Calculated properties

compound	symmetry	theory	remark	result	measured
scandium chloride (ScCl3)	R-3	RPBE	-	atomic volume 34.4 Å³ per atom	volume = 26.11 Å³/atom (293 K, diffraction)
ZnMoO4	P-1	revPBE+D3	D3 may have made this false; of the electrons alone, at long wavelengths	refractive index n 1.93; birefringence Δn 0.0661	-
cubic cesium lead chloride	-	r2SCAN+rVV10, corrected for spin-orbit coupling	-	E_f -1.75 eV per atom	-
Mo2Zr Laves phase	-	revPBE	-	elastic tensor component C33 249 GPa; elastic tensor component C44 63.3 GPa; elastic tensor component C66 63.3 GPa	-